rhombohedral Al7As5Sb2 [R3m], external pressure of 6 GPa | DFT (PBEsol) | volume 22.7 Å³/atom
tetragonal ScRh2NiB [P4/mmm], +3% (110) biaxial strain | DFT (PBEsol) | volume 13.3 Å³/atom
orthorhombic Ta3NbRu2 [Amm2] | hybrid DFT (HSE06) | volume 16.4 Å³/atom
CeFeCoP2 [I-4m2] | hybrid DFT (HSE06) | volume 14.2 Å³/atom
cubic TaAgCu4 [F-43m] | hybrid DFT (HSE06) | volume 13.4 Å³/atom
orthorhombic BaHfRhP2 [F222] | DFT (PBEsol) | volume 21.3 Å³/atom
Lu3ScB8 [P6/mmm] | PET-OMat-S (machine-learned potential) | volume 11.0 Å³/atom
Ta2MoWC2 [P3m1] | DFT (PBEsol) | volume 12.9 Å³/atom
tetragonal CdZn2S2Se [I-4m2], external pressure of 2 GPa | PET-OMat-S (machine-learned potential) | volume 22.5 Å³/atom
tetragonal GeSi9 [I-4] | DFT-LDA | volume 19.9 Å³/atom
B4PAsSb2 [Pmm2] | rev-vdW-DF2 | volume 15.4 Å³/atom
orthorhombic TaAl [Cmmm] | DFT-LDA | volume 15.9 Å³/atom
monoclinic Cd8S6TeSe [Pm] | r2SCAN+D3(BJ)-ATM | volume 26.6 Å³/atom
trigonal ZnCd2SSe2 [P3m1] | PET-MAD-S 1.6 (machine-learned potential) | volume 20.6 Å³/atom
SnSi3O8 [Pmmm] | DFT (PBEsol) | volume 9.0 Å³/atom
monoclinic BaPd2Sn2 [C2/m], +1.6% strain applied along the [100] axis | DFT (PBEsol) | volume 24.6 Å³/atom
tetragonal TiRhCo2 [P4/mmm] | HISS | volume 11.8 Å³/atom
monoclinic VMoNbS6 [Cm], +2% (001) biaxial strain | rVV10 | volume 19.1 Å³/atom
wolframite-type NiMoO4 [P2/c], -2% (010) biaxial strain | MACE-MPA-0 (machine-learned potential) (remark: not the ground state) | volume 10.9 Å³/atom
SrY3Zn2 [P4/mmm] | DFT (r2SCAN) | volume 28.9 Å³/atom
tetragonal Pt8NiPd [P4/m], -0.8% (001) biaxial strain | EAM (force field) | volume 14.5 Å³/atom
CsLiCdO2 [C2/m] | DFT (PBEsol) | volume 17.0 Å³/atom
Rb2TiCl4Br2 [I4/mmm] | DFT-LDA | volume 25.9 Å³/atom
zinc-blende GaN [F-43m] | DFT (r2SCAN) | volume 11.4 Å³/atom [measured: GaN (P63mc): volume = 11.52 Å³/atom (diffraction)]